Computed values

Q: What does PBE give for MgZnO2 (P4/mmm) (-1.5% biaxial strain in the (100) plane)?
A: The static dielectric constant is 16.4.

Task: estimate the PET-OMAD-S (machine-learned potential) result for N6Ti5Zr (C2/m, No. 12) (-1.2% uniaxial strain along [010]).
Answer: energy relative to the unstrained cell 1.567 meV/atom and uniaxial stress, positive in tension -4.284 GPa

Q: What does SCAN give for Ag3Mg (Pm-3m, No. 221) (on the lattice of MgPd3)?
A: The density of states within about 0.2 eV of the Fermi level is 0.247 states/eV per atom and the mean Fermi velocity is 12.79 10⁵ m/s.

Task: estimate the r2SCAN result for FeB-type TiSi (Pnma).
Answer: longest distance from Si to its first shell of neighbours 2.755 Å

Q: What does HSE06@PBE give for calcite-type GaBO3 (R-3c) (-2.4% biaxial strain in the (0001) plane)?
A: The calculated smallest direct gap is 6.419 eV.

Task: estimate the PBEsol result for Cd2GeO6Si (R3, No. 146) (remark: without LO-TO splitting).
Answer: highest zone-center phonon 716 cm-1

Task: estimate the PBE result for Mg2O6TiZr (Fm-3m, No. 225) (remark: doubtful).
Answer: hole mass (harmonic mean over directions) 1.584 m_e

Task: estimate the PBEsol result for AgAlSn (I4mm, No. 107) (remark: doubtful).
Answer: density of states within about 0.2 eV of the Fermi level 0.451 states/eV per atom and mean Fermi velocity 10.03 10⁵ m/s

Q: What does WC give for Co2Ni9Pt (P4/mmm, No. 123)?
A: The density of states within about 0.4 eV of the Fermi level is 1.389 states/eV per atom, the spin polarisation near the Fermi level is -62.53 % and the largest spin moment on one atom is 1.758 μB.

Q: What does SevenNet-l3i5 (machine-learned potential) give for L10 PtZn (+0.5% biaxial strain in the (001) plane)?
A: The lowest optical phonon at the zone centre (negative if imaginary) is 135.7 cm⁻¹.

Q: What does r2SCAN give for RbMnSb (P4/nmm) (on the lattice of CsMnSb)?
A: The bulk modulus is 11 GPa.

Q: What does PET-MAD-S 1.6 (machine-learned potential) give for GaS2SbTe (Imm2, No. 44)?
A: The volume is 31.2 Å³/atom.

Task: estimate the PBEsol result for In4S3Se (Pm, No. 6).
Answer: electron effective mass 0.31 m_e

Task: estimate the PBEsol+D3(BJ) result for orthorhombic CuSe (remark: doubtful: it includes the strain energy of another functional's geometry).
Answer: energy relative to the P63/mmc structure -17.17 meV/atom

Task: estimate the PET-MAD-S 1.6 (machine-learned potential) result for Al2Th3 (P4/mbm, No. 127).
Answer: lowest optical phonon at the zone centre (negative if imaginary) 47.32 cm⁻¹

Task: estimate the MEAM (force field) result for MnFeCo2 (P2/m) (remark: without LO-TO splitting).
Answer: highest zone-center phonon 290 cm-1

Task: estimate the MACE-MPA-0 (machine-learned potential) result for an atomically thin sheet of S4SnTi (+2% biaxial strain in its plane).
Answer: energy relative to the unstrained cell 7.313 meV/atom and mean in-plane stress, positive in tension 1.500 N/m

Q: What does PBEsol give for Fe2Ni (Fm-3m, No. 225)?
A: The lowest optical phonon at the zone centre (negative if imaginary) is 197.7 cm⁻¹.

Q: What does PBE+U give for Sr3Cr2O5F2 (I4/mmm)?
A: The lattice constant a is 3.975 Å and the lattice constant c is 20.83 Å.

Q: What does PBEsol give for Zr4CBi4 (I4/mmm)?
A: The volume is 31.5 Å³/atom.

Q: What does GW (G0W0@PBE) give for AlInP2 (P3m1, No. 156) (on the lattice of GaAlP2)?
A: The calculated smallest direct gap is 2.776 eV.
In the lab, In0.5Al0.5P (zincblende random alloy, F-43m) shows a smallest direct gap of 2.6 eV (film, low-temperature optical absorption).

Task: estimate the PBEsol result for Cu5NiSn2 (Pmm2, No. 25) (+1.2% uniaxial strain along [001]) (remark: doubtful).
Answer: energy relative to the unstrained cell 0.499 meV/atom

Q: What does SevenNet-0 (machine-learned potential) give for BaFeO5Y2 (Immm, No. 71) (remark: without LO-TO splitting)?
A: The highest zone-center phonon is 693 cm-1.

Q: What does PET-MAD-S 1.6+D3(BJ) (machine-learned potential) give for wurtzite HgTe (on the lattice of CdTe)?
A: The bulk modulus is 45 GPa.
Measurements on unstrained HgTe (4-coordinated) find a bulk modulus of 42.3 GPa.